DFT results

Task: estimate the GGA-PBE result for B4 N5 Sc1 in R3m, no. 160.
Answer: electron effective mass 2.79 m_0

Q: What does GGA-PBEsol give for O1 S3 Zn4 in Cm, no. 8 (ε_biax = +2.4% in the (010) plane, all other strains zero)?
A: The orientationally averaged effective hole mass (harmonic average) is 0.335 m_0, the strain energy per atom is 11.55 meV per atom and the average of the two in-plane principal stresses (tension taken as positive) is 4.370 GPa.

Task: estimate the r2SCAN+rVV10 result for Pb1 Se4 W1 in P2/m, no. 10 (remark: doubtful: it includes the strain energy of another functional's geometry).
Answer: formation energy per atom -0.29 eV atom⁻¹

Task: estimate the MACE-MPA-0 (machine-learned potential) result for CdHg5Te6 in P31m.
Answer: elastic modulus C44 11.11 GPa, isotropic Poisson ratio (VRH) 0.332, polycrystalline longitudinal sound velocity 2.713 km/s, aggregate shear-wave velocity VS 1.359 km/s and Debye temperature (elastic) 136.2 K

Q: What does GGA-PBEsol give for NiSb2 in Pnnm?
A: The near-Fermi-level density of states (DOS, window half-width ≈ 0.2 eV) is 0.413 states/eV per atom.

Q: What does PBE+D3(BJ) give for Ag1 F1 N1 Y1 in P3m1, no. 156?
A: The near-Fermi-level density of states (DOS, window half-width ≈ 0.2 eV) is 0.305 states/eV per atom and the Fermi velocity averaged over the Fermi surface is 2.483 10⁵ m/s.

Task: estimate the r2SCAN+rVV10 result for Mo2S2SeTe in P3m1 (remark: without LO-TO splitting).
Answer: highest Γ-point phonon frequency 447 cm-1

Task: estimate the GFN1-xTB (tight binding) result for S1 Se7 Ti4 in P3m1, no. 156 (remark: doubtful: it relaxed to a cell whose proportions differ from the given one's by over 8%).
Answer: near-Fermi-level density of states (DOS, window half-width ≈ 0.4 eV) 1.323 states/eV per atom

Q: What does GGA-PBEsol give for S2 Se2 Te1 Zn5 in Imm2, no. 44 (remark: doubtful)?
A: The orientationally averaged effective hole mass (harmonic average) is 0.397 m_0.

Task: estimate the PET-MAD-S 1.6 (machine-learned potential) result for AgPS2 in R-3.
Answer: elastic modulus C44 13.78 GPa, isotropic Poisson ratio (VRH) 0.328, polycrystalline longitudinal sound velocity 3.564 km/s, aggregate shear-wave velocity VS 1.804 km/s and Debye temperature (elastic) 216.5 K

Task: estimate the GW (G0W0 from PBE) result for Mg2 N2 Sr1 in P-3m1, no. 164 (biaxially strained by -3.6% in the (0001) plane).
Answer: calculated minimum direct band gap 2.643 eV

Q: What does GGA-PBEsol give for Al2 Ba1 Hf1 O6 in R32, no. 155?
A: The formation energy per atom is -2.99 eV atom⁻¹.

Task: estimate the PBE+D3(BJ) result for cubic Cs3Sb (biaxially strained by +2.4% in the (110) plane).
Answer: volume per atom 50.5 A^3/atom

Q: What does GGA-PBEsol give for Pb1 S4 Sc2 in Pnma, no. 62 (biaxially strained by -1.2% in the (001) plane) (remark: doubtful)?
A: The orientationally averaged effective hole mass (harmonic average) is 0.619 m_0.

Task: estimate the GGA-PBE result for N4 Nb3 Ta1 in Pmm2, no. 25 (under uniaxial strain of -1.5% in the [010] direction).
Answer: strain energy per atom 5.223 meV per atom and uniaxial stress σ (positive in tension) -10.09 GPa

In the lab, YMg (Pm-3m) shows a volume of 27.37 Å³/atom (diffraction).
Q: What does rSCAN give for CsCl-type YMg?
A: The volume per atom is 27.7 A^3/atom.

Task: estimate the GGA-PBE result for Co2SeS in P-6m2 (remark: without LO-TO splitting).
Answer: highest Γ-point phonon frequency 249 cm-1

Q: What does PET-OMat-S (machine-learned potential) give for Fe1 Ni1 Si4 in P4/mmm, no. 123?
A: The B0 is 144 GPa.

Task: estimate the GGA-PBE result for I1 Mn1 Ni1 P1 in P3m1, no. 156.
Answer: near-Fermi-level density of states (DOS, window half-width ≈ 0.2 eV) 0.526 states/eV per atom, Fermi velocity averaged over the Fermi surface 2.989 10⁵ m/s, spin polarisation of the electronic states near the Fermi level 59.65 % and largest on-site spin moment 3.410 μ_B

Q: What does r²SCAN give for Hf1 O6 Sn1 Sr2 in Fm-3m, no. 225?
A: The volume per atom is 13.6 A^3/atom.

Q: What does SevenNet-0 (machine-learned potential) give for ZrN in P63/mmc (+1% uniaxial strain along [0001], other dimensions held)?
A: The lowest zone-center optical phonon frequency (negative if imaginary) is 83.53 cm-1.

Task: estimate the GGA-PBEsol result for MgZn7Te8 in Pm (+0.8% uniaxial strain along [100]).
Answer: unit-cell parameter a 7.532 angstrom, b 4.297 angstrom, length of lattice vector c 14.19 angstrom, theoretical density 5.435 g/cm3, mean nearest-neighbour distance 2.638 angstrom and shortest bond length from Mg to its first coordination sphere 2.730 angstrom

Q: What does GLLB-SC give for Al2 As3 Ga1 in Imm2, no. 44 (under an applied pressure of 1.5 GPa) (remark: doubtful)?
A: The electron effective mass is 0.33 m_0.

Q: What does r²SCAN give for Cs1 La1 O6 Zr2 in Amm2, no. 38?
A: The calculated minimum direct band gap is 3.813 eV.